DFT-r2SCAN predicts that a (110)-oriented cubic Ni1 Si1 Ti1 surface in F-43m, No. 216 (film thickness 3.9 Å) has an ionization energy of 4.2 eV. DFT-r2SCAN gives a (110)-oriented thortveitite-type magnesium diarsenate surface in C2/m, No. 12 (film thickness 15.5 Å) (remark: doubtful: the cells may differ in a second way, such as a distortion that only some of them made, so their differences needn't come from the stated change) an ionization energy of 8.0 eV. DFT-PBEsol gives a Ge atom occupying a N lattice site (GeN) in a sheet of boron nitride (1 of 16 replaced) an ionization energy of 5.3 eV. PBE0+D4 predicts that a (11-20)-oriented rhombohedral indium gallium zinc oxide surface in R3m, No. 160 (film thickness 5.0 Å) (remark: doubtful: the cell's symmetry or starting geometry may have kept it from a lower structure) has an ionization energy of 7.2 eV. DFT (LDA) gives a (110)-oriented CsCl-type muriate of potash surface (film thickness 15.9 Å) an ionization energy of 5.8 eV. Experiment gives KCl (phase not stated) an ionisation energy of 8.6 eV (valence band below vacuum level, electron absorption). DFT-r2SCAN gives the (10-10) surface of 2H-SiC in P63mc (16.1 Å film, hydrogen-capped) an ionization energy of 5.1 eV. r2SCAN+rVV10 predicts that a sheet of SnPb3O4 in I4mm (1 layer) (remark: doubtful) has an ionization energy of 5.3 eV. DFT-PBE gives a (100)-oriented orthorhombic O4 Si1 Sn1 surface in Pmn21, No. 31 (film thickness 4.5 Å) an ionization energy of 6.9 eV. HSE06@PBE gives the (11-20) surface of In2AlP2As in P3m1 (8.3 Å film) an ionization energy of 5.7 eV. DFT (LDA) gives a sheet of alpha-germanium monoselenide in Pnma, No. 62 (1L) an ionization energy of 4.4 eV. In experiments on GeSe (orthorhombic (GeS-type, Pnma)), the ionisation energy is 5.47 eV (photoemission). PW91 gives the (11-20) surface of MgZnTe2 in P3m1 (6.7 Å film) an ionization energy of 5.6 eV. DFT-r2SCAN gives the (100) surface plane of lautite (CuAsS) in Pnma, No. 62 (film thickness 17.1 Å) an ionization energy of 4.5 eV.